First-principles data

[r²SCAN+U] orthorhombic lanthanum vanadite: cell volume per atom = 12.2 Å^3/atom [measured: volume 12.11 Å³/atom (diffraction)]
[r²SCAN] HfMoC2 (R3m): density = 10.86 g cm⁻³, decomposition energy ΔE_d (compound minus competing phases) = 103 meV atom⁻¹, atomisation energy per atom = 7.33 eV per atom, DOS at the Fermi level = 0.02 per eV per atom
[r²SCAN+rVV10] W3Se5S5 (P2_1, no. 4), (001) face: surface energy = 0.15 J/m2
[r²SCAN] scandium oxide (C2/m, no. 12): density = 3.81 g cm⁻³, atomisation energy per atom = 7.09 eV per atom [measured: Sc2O3 (D5_3, Ia-3): density 3.89 g/cm³; Sc2O3 (Ia-3): cohesive energy 7.03 eV per atom (with the zero-point motion left in, extrapolated to 0 K, from enthalpies of formation and atomisation)]
[r²SCAN] Li3ScNi2 (Cm, no. 8): ΔH_f = -0.21 eV per atom
[r²SCAN] GdCuCr4S8 (F-43m, no. 216): modulus of elasticity in shear = 23 GPa, E = 63 GPa
[r²SCAN+rVV10] RhMo2Te4 (P-1): cell volume per atom = 25.0 Å^3/atom
[r²SCAN] Co3N (P6322): largest atom-resolved magnetic moment = 1.35 μ_B, magnetic polarization J = 0.00 T, absolute spin polarisation at the Fermi level = 0.00 %, energy of the lowest non-ferromagnetic order relative to the ferromagnetic state = -21 meV per magnetic atom
[r²SCAN] Ni3Pd5 (P4/mmm, no. 123): density = 10.93 g cm⁻³, decomposition energy ΔE_d (compound minus competing phases) = 18 meV atom⁻¹, atomisation energy per atom = 4.31 eV per atom, DOS at the Fermi level = 1.01 per eV per atom
[r²SCAN] Nb15Al3Sn2 (P-4m2, no. 115): cell volume per atom = 17.9 Å^3/atom
[r²SCAN] AlTiN2 (R-3m): modulus of elasticity in shear = 208.6 GPa, E = 502 GPa [measured: Ti0.5Al0.5N (alloy): Young's modulus 450 GPa (film, approximate, sputtered coating, residual stress -1.5 GPa)]
[r²SCAN] PdAgGa2 (C2/m, no. 12): density = 8.92 g cm⁻³, decomposition energy ΔE_d (compound minus competing phases) = 29 meV atom⁻¹, atomisation energy per atom = 3.48 eV per atom, DOS at the Fermi level = 0.25 per eV per atom
[r²SCAN] Ga7C (P1, no. 1): ΔH_f = 0.04 eV per atom
[r²SCAN] ordered Zr0.5Ti0.5CrGe (Pmc2_1, no. 26), (111) face: surface energy = 1.89 J/m2
[r²SCAN+U] Li10Fe6V(PO4)8 (P1, no. 1), element: Li: avg. E_bind per Li atom = 3.64 eV, V_avg for 100% Li extraction = 3.64 V, volume expansion on Li insertion, relative to the empty host = 7.7 %, E_hull of the fully Li-depleted phase (that phase excluded from the hull) = 72 meV atom⁻¹, cathode specific energy vs. Li metal = 802 Wh/kg
[r²SCAN+DMFT at 600 K with a fixed double counting, paramagnetic] LiCo2Ge (Fm-3m), double counting: fixed, bands: r2scan, kelvin: 600: DMFT spectral gap in the paramagnetic state = 0.0 eV, DFT+DMFT mass enhancement factor = 1.43, DMFT-calculated electronic heat capacity coefficient per f.u. = 4.9 mJ/(mol K²), largest long-lived local moment along one axis in paramagnetic DMFT = 0.13 μ_B, largest instantaneous local magnetic moment along one axis from DMFT = 1.35 μ_B